Simulation summary

Task: estimate the r²SCAN+D3(BJ) result for a neutral S vacancy in HfZrS2Se2 (space group P-3m1) (24-atom cell) (remark: doubtful: the moment doesn't fit the electron count, so bands are partly filled on this k-mesh).
Answer: net spin moment of the cell 1.875 μB and largest spin moment on one atom 0.271 μB

Task: estimate the DFT-PBE result for a sheet of Pb4SO3 (remark: doubtful).
Answer: hole mass (harmonic mean over directions) 0.518 m_e

Q: What does HSE06@PBE give for CdPbSSe (space group R3m, #160)?
A: The calculated widest gap near the Fermi level is 1.049 eV and the calculated gap between filled and empty levels is 1.049 eV.

Q: What does PET-OMat-S (machine-learned potential) give for the lithium strontium gallium arsenide LiSr4GaAs4 (space group Cm, #8)?
A: The shear modulus (Hill average) is 23.13 GPa, the Young's modulus (Hill average) is 57.19 GPa and the highest zone-centre vibration of the computed cell is 424.0 cm⁻¹.

Task: estimate the DFT-PBE result for a neutral Nb vacancy in Ta2NbSi6 (space group C222) (36-atom cell).
Answer: mean outward shift of the defect site's first shell of neighbours -0.086 Å and largest shift of a host atom 0.155 Å

Task: estimate the DFT-PBEsol result for a neutral O vacancy in corundum V2O3 (space group R-3c) (40-atom cell, O-rich).
Answer: formation energy 5.40 eV

Task: estimate the DFT-PBEsol result for an In_Sn center (site 8 of 10) in tin germanide Sn5Ge (space group P1, #1) (1 in 20).
Answer: lattice constant a 4.512 Å, lattice constant b 7.851 Å, lattice constant c 11.99 Å, mean distance from the doped site to its 4 nearest neighbours 2.774 Å and change in volume per atom -0.306 %

Q: What does DFT-PBEsol give for AlAs2In4N4Sc (space group P3m1, #156)?
A: The volume is 17.8 Å³ per atom.

Task: estimate the RPBE result for an In_Al center in B2 AlSc (1 in 16) (remark: doubtful: it includes the strain energy of another functional's geometry).
Answer: substitution energy 0.29 eV

Task: estimate the DFT-PBEsol result for HfZrGeSi3N8 (space group Pm).
Answer: highest zone-centre vibration of the computed cell 987.0 cm⁻¹

Q: What does DFT-PBE give for SSeSn2(11-20) surface (space group R-3m, #166) (6.3 Å film)?
A: The surface energy is 0.46 J/m².

Q: What does DFT-PBEsol give for the (001) surface of In (space group Im-3m) (17.2 Å film)?
A: The density of states within about 0.2 eV of the Fermi level is 0.483 states/eV per atom.

Task: estimate the RPBE result for the (11-20) face of lithium gallium telluride LiGaTe2 (space group R3m, #160) (4.3 Å film).
Answer: electron affinity 3.32 eV

Q: What does PW91 give for a V_Li× center (4-fold site) in lithium zinc cadmium arsenide Li4ZnCd3As4 (space group P-43m, #215) (24-atom cell, from the pure elements) (remark: doubtful: it includes the strain energy of another functional's geometry)?
A: The formation energy is 1.66 eV.

Q: What does HSE06@PBE give for SSeZn2(11-20) surface (space group P3m1, #156) (7.9 Å film)?
A: The ionization potential is 6.74 eV.

Q: What does DFT-PBE give for Pb substituting for In in InAlAs2 (space group R3m) (under -1.2% of biaxial strain in the (0001) plane ({111} on the underlying cubic axes), 1 in 7)?
A: The calculated widest gap near the Fermi level is 0.214 eV and the calculated gap between filled and empty levels is 0.000 eV.

Q: What does DFT-PBE give for a Si_P center (next to 3 Ga and 1 In) in CuPt-type GaInP2 (1 in 14)?
A: The lattice constant a is 4.047 Å, the lattice constant c is 20.06 Å, the mean distance from the doped site to its 4 nearest neighbours is 2.475 Å and the change in volume per atom is 0.388 %.

Task: estimate the PET-OMat-S (machine-learned potential) result for W substituting for Hf in Ti2HfCN2 (space group P3m1) (1 in 4).
Answer: substitution energy 2.59 eV

Q: What does PET-MAD-S 1.6 (machine-learned potential) give for wurtzite AlN (space group P63mc)?
A: The formation energy is -1.65 eV per atom.
As measured, it has a formation enthalpy of -318.4 kJ/mol, or -1.65 eV/atom (wurtzite, 300 K).

Q: What does DFT-HSE06 give for the (110) face of cesium sodium scandium fluoride Cs2NaScF6 (space group Fm-3m, #225) (12.1 Å film)?
A: The ionization potential is 9.24 eV.

Task: estimate the PBEsol+D3(BJ) result for AlBN2(11-20) surface (space group P3m1, #156) (8.6 Å film).
Answer: ionization potential 5.19 eV

Task: estimate the DFT-PBEsol result for an Ag_Ni center in B2 MnNi (1 in 16).
Answer: lattice constant a 2.887 Å, mean distance from the doped site to its 8 nearest neighbours 2.576 Å and change in volume per atom 1.900 %

Q: What does DFT-PBE give for a thin film exposing the (110) face of gallium antimonide GaSb (about 9 Å thick, with As for the outermost Sb)?
A: The ionization potential is 4.54 eV.

Task: estimate the rev-vdW-DF2 result for a V_W× center in titanium tungsten silicide TiWSi4 (space group F222, #22) (36-atom cell, from the pure elements) (remark: doubtful: it includes the strain energy of another functional's geometry).
Answer: formation energy 2.34 eV

Task: estimate the DFT-r2SCAN result for the (110) face of Ru-Rh-Al compound RuRhAl2 (space group P4/mmm, #123) (4.2 Å film).
Answer: density of states within about 0.2 eV of the Fermi level 0.819 states/eV per atom

Task: estimate the PBE+D3(BJ) result for an As_S center in Hf2SSeTe2 (space group P3m1, #156) (1 in 4).
Answer: density of states within about 0.4 eV of the Fermi level 0.223 states/eV per atom

Q: What does DFT (LDA) give for the (010) surface of AuAl (space group P21/m) (8.7 Å film)?
A: The density of states within about 0.4 eV of the Fermi level is 0.329 states/eV per atom.

Task: estimate the DFT-PBEsol result for the magnesium zinc aluminum sulfide MgZnAl4S8 (space group I-4m2, #119).
Answer: calculated widest gap near the Fermi level 2.386 eV and calculated gap between filled and empty levels 2.386 eV

Task: estimate the rev-vdW-DF2 result for an atomically thin sheet of AsB (space group P-6m2, #187) (1 layer).
Answer: ionization potential 5.09 eV

Q: What does PET-MAD-S 1.6 (machine-learned potential) give for the Na-Li compound Na5Li (space group P-3m1, #164)?
A: The volume is 35.3 Å³ per atom.

Q: What does DFT-PBEsol give for the sodium indium sulfide NaInS2 (space group R-3m, #166)?
A: The lattice constant a is 3.800 Å, the lattice constant c is 19.89 Å, the density is 4.044 g/cm³, the mean distance to the nearest neighbour is 2.694 Å and the mean distance from In to its 6 nearest neighbours is 2.634 Å.
In experiments on NaInS2 (R-3m), a = 3.803, c = 19.89 Å (powder, X-ray diffraction).

Task: estimate the DFT-PBEsol result for STe2Zr3(10-10) surface (space group R32, #155) (5.5 Å film).
Answer: calculated band gap 0.00 eV